Simulation summary

crystal  space group  case  theory  result  expt.
GaPO4  Cmcm  no spin  DFT (r2SCAN)  calculated least direct gap 4.73 eV  GaPO4 (P3121): band gap = 7.1 eV
Sr3Mn2Sc2As2O5  I4/mmm  -  hybrid DFT (HSE06)  calculated least direct gap 1.86 eV; density 4.89 g/cm³  -
BiTi2O6  P-1  -  r2SCAN+rVV10  calculated least direct gap 1.64 eV  -
RuV2O6  P21/c  -  r2SCAN+U+rVV10  calculated least direct gap 0.78 eV  -
CrInO3  R-3  -  r2SCAN+U  calculated least direct gap 2.72 eV  -
NaCaGd2Y3O5Br2Cl4  Cm  -  hybrid DFT (HSE06)  calculated least direct gap 1.40 eV  -
Sn3InMgKCs2  P212121  -  hybrid DFT (HSE06)  calculated least direct gap 1.22 eV; calculated band gap with spin-orbit coupling 1.22 eV  -
SnHfGeO6  P321  no spin  r2SCAN+U+rVV10  calculated least direct gap 4.33 eV  -
SrZnAl2S5  P21  -  DFT (r2SCAN)  calculated least direct gap 3.85 eV  -
Ni5O5·H2O  P-1  -  r2SCAN+U+rVV10  calculated least direct gap 3.28 eV  -
MoNa3F6  P21/c  -  hybrid DFT (HSE06)  calculated least direct gap 4.41 eV  -
hexagonal-diamond Ge  P63/mmc  -  hybrid DFT (HSE06)  calculated least direct gap 0.39 eV  -
InI3  R-3  -  HSEsol  calculated least direct gap 2.73 eV; density 5.17 g/cm³; energy above competing phases -98 meV/atom  InI3 (P21/c): density = 4.68 g/cm³
LaFeGeO5  C2/c  -  hybrid DFT (HSE06)  calculated least direct gap 3.47 eV; calculated band gap with spin-orbit coupling 3.47 eV  -
SiO2  I-42d  -  hybrid DFT (HSE06)  calculated least direct gap 7.47 eV  SiO2 (P42/mnm): optical gap = 8.75 eV (single crystal, 290 K, optical absorption threshold)
Nb2SnO7  Pnma  -  r2SCAN+rVV10  calculated least direct gap 3.26 eV  -
Zn2SeS  I-42d  -  hybrid DFT (HSE06)  calculated least direct gap 2.90 eV  -
Y2GeTe4  P1  -  r2SCAN+rVV10  calculated least direct gap 0.72 eV  -
V3Zn2O8  P43212  -  hybrid DFT (HSE06)  calculated least direct gap 2.80 eV; density 4.73 g/cm³; energy above competing phases 15 meV/atom  -
Zn3BN3  R3c  -  DFT (r2SCAN)  calculated least direct gap 1.38 eV  -
Sc3LiRb2S6  R3m  -  hybrid DFT (HSE06)  calculated least direct gap 1.95 eV  -
Pd2CuF6  P21/c  -  DFT (r2SCAN)  calculated least direct gap 1.40 eV  -
CrBiGeO5  Fmm2  -  r2SCAN+U+rVV10  calculated least direct gap 1.32 eV  -
Fe2AgNaS4  Pc  -  hybrid DFT (HSE06)  calculated least direct gap 2.17 eV  -